[QSGW with the vertex] zinc-blende BeS in F-43m, on the r2SCAN structure: theoretical least direct gap = 7.59 eV
[revPBE] magnetoplumbite-type SrFe12O19: lattice constant a = 5.914 Å, lattice constant c = 23.364 Å [measured: a = 5.886, c = 23.054 Å (293 K, diffraction)]
[rVV10] Hg3AsS4Br in P6_3mc: formation energy = -0.20 eV per atom
[DFT (LDA)] Lu in P6_3/mmc: lattice constant a = 3.384 Å, lattice constant c = 5.240 Å [measured: a = 3.5, c = 5.56 Å (hcp, 298 K)]
[DFT-r2SCAN] V2GeC in P63/mmc: formation energy = -0.54 eV per atom
[PBE0] orthorhombic YAlO3: lattice constant a = 5.328 Å, lattice constant b = 7.360 Å, lattice constant c = 5.167 Å [measured: a = 3.68 Å (perovskite, pseudocubic one-formula cell, on the paper's own axes)]
[LAK] AlB2-type ScB2: volume = 10.2 Å³ per atom [measured: volume = 10.08 Å³/atom (diffraction)]
[RPBE] CaV2O6 in C2/m (remark: it relaxed far from the starting structure): volume = 16.3 Å³ per atom
[DFT-r2SCAN] La2O2(SO4) in C2/c: formation energy = -2.97 eV per atom
[DFT-r2SCAN] Tl3TaS4 in I-43m: formation energy = -0.82 eV per atom
[r²SCAN0] AlO(OH) in Pmn21: elastic constant C33 = 376 GPa, elastic constant C44 = 174 GPa, elastic constant C66 = 138 GPa
[optB86b-vdW] benitoite-type BaTiSi3O9: isotropic shear modulus = 57.0 GPa, isotropic Young's modulus = 147 GPa, isotropic Poisson's ratio = 0.288, elastic constant C11 = 185 GPa, elastic constant C12 = 66.6 GPa, elastic constant C13 = 81.6 GPa